{"formula": "Ti0.5Cr0.5Rh3", "sg": "No. 221", "case": "random solid solution", "xc": "r²SCAN", "energy of formation [eV per atom]": -0.40}
{"formula": "GaVO4", "sg": "Cmcm", "xc": "r²SCAN", "energy of formation [eV per atom]": -2.33}
{"formula": "ScVTe2O8", "sg": "No. 14", "xc": "r2SCAN+rVV10", "energy of formation [eV per atom]": -2.16}
{"formula": "Sr2V0.25Rh0.75O4", "sg": "No. 139", "case": "random solid solution", "xc": "r2SCAN+U", "energy of formation [eV per atom]": -2.50}
{"formula": "corundum-type Mg4Nb2O9", "experiment": "formation enthalpy -4424 kJ/mol (powder, DSC heat of reaction of MgO with Nb2O5)", "xc": "r²SCAN", "energy of formation [eV per atom]": -3.00}
{"formula": "Sr3P14", "sg": "No. 14", "xc": "r²SCAN", "energy of formation [eV per atom]": -0.57}
{"formula": "monoclinic silver(II) oxide", "experiment": "formation enthalpy -3 kcal/mol, or -0.065 eV/atom (298 K)", "xc": "r²SCAN", "energy of formation [eV per atom]": -0.16}
{"formula": "LiCuCO3", "sg": "No. 14", "xc": "r²SCAN", "energy of formation [eV per atom]": -1.46}
{"formula": "Ca2(O2)Br2", "sg": "C2/m", "xc": "r2SCAN+rVV10", "energy of formation [eV per atom]": -2.24}
{"formula": "SnTe0.5As0.5", "sg": "Fm-3m", "case": "random alloy", "xc": "r2SCAN+rVV10", "energy of formation [eV per atom]": -0.14}
{"formula": "Mo0.625Cr0.375Te2", "sg": "No. 194", "case": "random solid solution", "xc": "r2SCAN+rVV10", "energy of formation [eV per atom]": -0.25}
{"formula": "TlMgAsO4·6H2O", "sg": "Pmn21", "xc": "r2SCAN+rVV10", "energy of formation [eV per atom]": -1.30}
{"formula": "Sr2CuAg", "sg": "No. 160", "xc": "r2SCAN+rVV10", "energy of formation [eV per atom]": -0.11}
{"formula": "BaFe2O4", "sg": "Cmc21", "xc": "r2SCAN+U", "energy of formation [eV per atom]": -2.17}
{"formula": "Ba2Cu3O4Cl2", "sg": "No. 139", "xc": "r²SCAN", "energy of formation [eV per atom]": -1.78}
{"formula": "La2NiO4", "sg": "Cmce", "xc": "r2SCAN+U", "energy of formation [eV per atom]": -3.04}
{"formula": "IrSn2", "sg": "No. 225", "xc": "r²SCAN", "energy of formation [eV per atom]": -0.30}
{"formula": "Nb0.75Mo2.25B2", "sg": "No. 127", "case": "random solid solution", "xc": "r²SCAN", "energy of formation [eV per atom]": -0.49}
{"formula": "Ta3AlC2 MAX phase", "xc": "r²SCAN", "energy of formation [eV per atom]": -0.65}
{"formula": "Ag2ZnSiO4", "sg": "No. 7", "xc": "r²SCAN", "energy of formation [eV per atom]": -1.60}
{"formula": "In2SnO5", "sg": "No. 63", "xc": "r²SCAN", "energy of formation [eV per atom]": -1.80}
{"formula": "GdO2", "sg": "No. 12", "xc": "r²SCAN", "energy of formation [eV per atom]": -3.12}
{"formula": "beta-MoO3", "sg": "P21/c", "experiment": "MoO3 (orthorhombic MoO3 type, Pnma): formation enthalpy -180.3 kcal/mol (298 K)", "xc": "r²SCAN", "energy of formation [eV per atom]": -2.07}
{"formula": "IrSbSTe (75% Te)", "sg": "No. 198", "case": "random solid solution", "xc": "r²SCAN", "energy of formation [eV per atom]": -0.47}
{"formula": "TiGeSe4", "sg": "No. 36", "xc": "r2SCAN+rVV10", "energy of formation [eV per atom]": -0.75}
{"formula": "Mg0.933Pt0.067S", "sg": "No. 225", "case": "random solid solution", "xc": "r²SCAN", "energy of formation [eV per atom]": -1.54}
{"formula": "scandium iodate (Sc(IO3)3)", "sg": "No. 148", "xc": "r2SCAN+rVV10", "energy of formation [eV per atom]": -1.06}
{"formula": "Mo0.744W0.256S2", "sg": "No. 160", "case": "random solid solution", "xc": "r2SCAN+rVV10", "energy of formation [eV per atom]": -0.97}
{"formula": "Ta6S", "sg": "C2/c", "xc": "r²SCAN", "energy of formation [eV per atom]": -0.32}
{"formula": "SrZr0.875Hf0.125O3", "sg": "Pnma", "case": "random alloy", "xc": "r²SCAN", "energy of formation [eV per atom]": -3.60}
{"formula": "Ge0.625V0.375S", "sg": "Pnma", "case": "random alloy", "xc": "r2SCAN+rVV10", "energy of formation [eV per atom]": -0.52}
{"formula": "SrZr0.25Sn0.75O3", "sg": "No. 140", "case": "random solid solution", "xc": "r²SCAN", "remark": "The cell didn't keep the structure that is given, since the atoms of one kind of site moved 0.32 Å together, so its values are those of a distorted form", "energy of formation [eV per atom]": -2.76}